Computed values

tetragonal KHF$_{2}$, +0.75% uniaxial strain along [110]
functional: GGA-PBEsol
V/N: 13.4 Å³ per atom
experiment: unstrained KHF2 (I4/mcm): volume = 13.68 Å³/atom (diffraction)

MgCd$_{2}$Se$_{3}$ [#119]
functional: PBE+D3
V/N: 28.1 Å³ per atom

TaNbCo$_{4}$ [#187], -0.8% biaxial strain in the (0001) plane
functional: PET-OMat-S (machine-learned potential)
V/N: 12.5 Å³ per atom

cubic Laves phase ZrMo$_{2}$
functional: MACE-MPA-0 (machine-learned potential)
V/N: 18.3 Å³ per atom
experiment: volume = 17.92 Å³/atom (diffraction)

zinc-blende CdS [#216], -0.75% uniaxial strain along [111]
functional: GGA-PBE
V/N: 25.8 Å³ per atom
experiment: unstrained CdS (F-43m): volume = 24.81 Å³/atom (diffraction)

GeSb$_{2}$S$_{2}$Te$_{2}$ [#119]
functional: r2SCAN+rVV10
V/N: 27.7 Å³ per atom

hexagonal LaBr3 [P63/m]
functional: revPBE+D3
V/N: 31.1 Å³ per atom
experiment: volume = 30.98 Å³/atom (diffraction)

ZnTe [#186]
functional: GGA-PBE
V/N: 29.6 Å³ per atom
experiment: ZnTe (F-43m): volume = 28.22 Å³/atom (diffraction)